Q: What does HSE06 give for Mg2ZnAs2 in Ibam?
A: The calculated E<sub>gap</sub> is 0.30 eV.

Task: estimate the HSE06 result for beta-Zn<sub>2</sub>V<sub>2</sub>O<sub>7</sub> in No. 12 (-3% biaxial strain parallel to (001)).
Answer: calculated E<sub>gap</sub> 3.77 eV

Q: What does HISS give for Y<sub>9</sub>Al<sub>3</sub>SO<sub>2</sub> in No. 164 (ε_[0001] = +0.75%, uniaxial)?
A: The calculated E<sub>gap</sub> is 0.00 eV.

Experiment gives unstrained PtAl (P213) a band gap of 0 eV (a metal, no gap).
Q: What does HSE06 give for B20 PtAl (ε_[001] = -1.6%, uniaxial)?
A: The calculated E<sub>gap</sub> is 0.00 eV.

Task: estimate the PBEsol+D3 result for MgAgAlSe3 in Cm (-1% uniaxial strain along [010]).
Answer: calculated E<sub>gap</sub> 0.86 eV

Q: What does r2SCAN+SOC give for PuZn2 in P6/mmm?
A: The calculated E<sub>gap</sub> is 0.00 eV.

Q: What does MS2 give for the Sc-Pd-Cu-Ni compound ScPdCu<sub>3</sub>Ni in No. 160?
A: The calculated E<sub>gap</sub> is 0.00 eV.

Task: estimate the r²SCAN result for In6TaVO8 in Pmm2 (+0.8% biaxial strain in the (001) plane).
Answer: calculated E<sub>gap</sub> 1.34 eV

Task: estimate the PBEsol result for Y6As2SbBi3 in C2/m (at 2 GPa).
Answer: calculated E<sub>gap</sub> 0.00 eV

Task: estimate the LDA result for the Ta-Ir compound Ta<sub>9</sub>Ir in No. 12 (under uniaxial strain of +2% in the [010] direction, other dimensions fixed).
Answer: calculated E<sub>gap</sub> 0.00 eV

Q: What does GW (G₀W₀@r2SCAN) give for Hg3ZnSTe3 in R3m (+1.8% shear strain between [11-20] and [0001])?
A: The calculated E<sub>gap</sub> is 0.33 eV.

Task: estimate the r²SCAN result for BaSrSb<sub>2</sub>O<sub>6</sub> in No. 8.
Answer: calculated E<sub>gap</sub> 1.11 eV

Task: estimate the PBEsol+D3(BJ) result for Na<sub>3</sub>SbO<sub>4</sub> in No. 217.
Answer: calculated E<sub>gap</sub> 2.29 eV

Q: What does RS-DDH give for C2H6Cl5TaTe in Cmc21 (at 3 GPa)?
A: The calculated E<sub>gap</sub> is 3.24 eV.

Q: What does HSE06 give for ZrGa<sub>2</sub>F<sub>8</sub> (zirconium gallium fluoride) in No. 12 (using the TiGa<sub>2</sub>F<sub>8</sub> cell parameters)?
A: The calculated E<sub>gap</sub> is 5.31 eV.

Task: estimate the PBE0 result for CsK<sub>3</sub>S<sub>2</sub> (cesium potassium sulfide) in No. 115.
Answer: calculated E<sub>gap</sub> 3.58 eV

Q: What does HSEsol give for tetragonal zircon BiVO<sub>4</sub> in No. 141 (ε_[001] = +0.75%, uniaxial)?
A: The calculated E<sub>gap</sub> is 3.79 eV.

Task: estimate the HSE06 result for CuNiSbS3 in P212121 (+1% biaxial strain in the (001) plane, other dimensions held).
Answer: calculated E<sub>gap</sub> 1.47 eV

Experimentally, MoTe2 (P63/mmc) has a band gap of 1.0 eV (2H).
Q: What does rVV10 give for 2H-MoTe<sub>2</sub>?
A: The calculated E<sub>gap</sub> is 0.68 eV.

Q: What does HSE06 give for the Nb-Mo-Ru-Ni compound NbMoRuNi in No. 216?
A: The calculated E<sub>gap</sub> is 0.00 eV.

Task: estimate the HSEsol result for the Sc-Os-Ni compound Sc<sub>2</sub>OsNi in No. 123.
Answer: calculated E<sub>gap</sub> 0.00 eV

Q: What does LDA give for Fe<sub>3</sub>IrSi<sub>4</sub> (iron iridium silicide) in No. 146?
A: The calculated E<sub>gap</sub> is 0.00 eV.

Task: estimate the revTPSS result for the Sc-Ru-Ag compound Sc<sub>4</sub>RuAg<sub>3</sub> in No. 123.
Answer: calculated E<sub>gap</sub> 0.00 eV

Q: What does PBEsol give for NiS<sub>2</sub>O<sub>7</sub> in No. 2 (remark: doubtful)?
A: The calculated E<sub>gap</sub> is 1.23 eV.